* tetragonal LaIrGe3 (No. 107): r2SCAN meta-GGA cell parameter a 4.450 Å, unit cell dimension c 10.10 Å; vs experiment: a = 4.434 Å (single crystal, 300 K, single-crystal X-ray diffraction)
* Zr2VN3 (P-3m1): LAK (remark: doubtful: it includes the strain energy of another functional's geometry) formation energy from the elements -1.49 eV/atom
* trigonal Cu6Br5Cl (No. 157): PET-OMAD-S (machine-learned potential) G_VRH 10.26 GPa, isotropic Young's modulus in the Voigt–Reuss–Hill (VRH) scheme 29.01 GPa, max. Γ phonon freq. (computed cell) 234.6 cm-1, formation energy referenced to the P63mc phases of CuCl and CuBr 1.694 meV per atom, ν_VRH 0.413, longitudinal acoustic velocity (polycrystalline average) 3.610 km/s
* PtAuSnGe7 (P1): DFT (PBEsol) computed E_g 0.00 eV
* orthorhombic Hf2CSi (No. 44), B_C defect, 1 in every 8 substituted: r2SCAN meta-GGA ΔE_sub -0.49 eV
* Cu2NiSn (Cmcm), (001) surface, 4.3 Å film: DFT (PBE) mean distance to the closest neighbouring atom 2.534 Å, film thickness (nucleus to nucleus) 2.757 Å, minimum atomic pair distance r_min 2.503 Å
* beta-PbO (Pbcm): rVV10 formation energy from the elements -1.23 eV/atom; vs experiment: formation enthalpy = -52.07 kcal/mol (yellow, orthorhombic, 298 K)
* FeB-type manganese monoboride, (001) surface plane, 8.1 Å thin film: r2SCAN meta-GGA (remark: doubtful: it includes the strain energy of another functional's geometry) surface energy γ 3.47 J m-2
* rhombohedral Ti2CN (No. 166), (11-20) surface plane, 9.0 Å thin film: DFT-LDA (remark: doubtful: it includes the strain energy of another functional's geometry) surface energy γ 3.85 J m-2
* tetragonal KFe2As2 (No. 139): DFT (PBE) mean atomic volume 19.9 Å³/atom
* B2NP (R3m), (11-20) surface, 10.2 Å film: HSEsol (remark: doubtful: the step to a band edge, which was taken from another method's bands, may not hold here) VBM depth below vacuum 5.22 eV
* tetragonal RuRhAl2 (No. 123): DFT (PBEsol) (remark: doubtful) mean density of states in a window of roughly ±0.4 eV centred on E_F 0.401 states/eV per atom
* cinnabar-type mercuric telluride, (10-10) surface plane, 13.7 Å thin film: DFT (PBE) VBM depth below vacuum 4.79 eV; vs experiment: HgTe (F-43m): ionisation energy = 5.5 eV (photoelectric threshold)
* monoclinic Ta2Nb2As4SbP3 (No. 8): PET-OMat-S (machine-learned potential) G_VRH 76.02 GPa, isotropic Young's modulus in the Voigt–Reuss–Hill (VRH) scheme 188.6 GPa, max. Γ phonon freq. (computed cell) 322.7 cm-1, formation energy referenced to the Cm phases of TaNbAs2P2 and TaNbAs2Sb2 3.472 meV per atom
* m-hafnia, (001) surface plane, 10.3 Å thin film: DFT-LDA (remark: doubtful: it includes the strain energy of another functional's geometry) surface energy γ 2.17 J m-2
* rhombohedral MoAsF (No. 160), nanosheet, 1-layer: r2SCAN meta-GGA computed E_g 1.36 eV
* Zr3Ti2Si3 (P63/mcm), neutral Zr vacancy, 32-atom cell, from the pure elements: DFT (PBEsol) formation energy 4.13 eV
* Fe2AlB2 (Cmmm), (100) surface, 8.7 Å film: DFT (PBEsol) net spin moment 0.41 μB/atom
* rhombohedral Al4P2AsSb (No. 160), (11-20) surface plane, 10.0 Å thin film: DFT (PBEsol) surface energy γ 0.73 J m-2
* monoclinic Al4AsPSb2 (No. 6), Si_Sb defect (site 2 of 2), 1 in every 8 substituted: DFT (PBE) cell parameter a 5.919 Å, unit cell dimension b 4.105 Å, unit cell dimension c 8.374 Å, average nearest-neighbor distance at the 4-coordinate dopant site 2.455 Å, change in cell volume per atom -1.762 %
* delafossite CuInO2 (R-3m), (10-10) surface, 5.8 Å film: DFT (PBEsol) (remark: doubtful: it includes the strain energy of another functional's geometry) surface energy γ 1.31 J m-2
* TiVS2, (010)-oriented film, roughly 12 angstroms thick, using the ordered phase's crystallographic axes, outermost titanium atoms replaced by zirconium: DFT (PBEsol) mean density of states in a window of roughly ±0.2 eV centred on E_F 0.672 states/eV per atom
* L12 NiPt3 (No. 221): MACE-MPA-0 (machine-learned potential) G_VRH 75.51 GPa, isotropic Young's modulus in the Voigt–Reuss–Hill (VRH) scheme 205.0 GPa, mixing energy relative to Pt and Ni in the Fm-3m structure -62.39 meV per atom
* SbGaSe2Te (Cm): PBE+D3(BJ) average distance from Ga to its 6 nearest neighbors 2.779 Å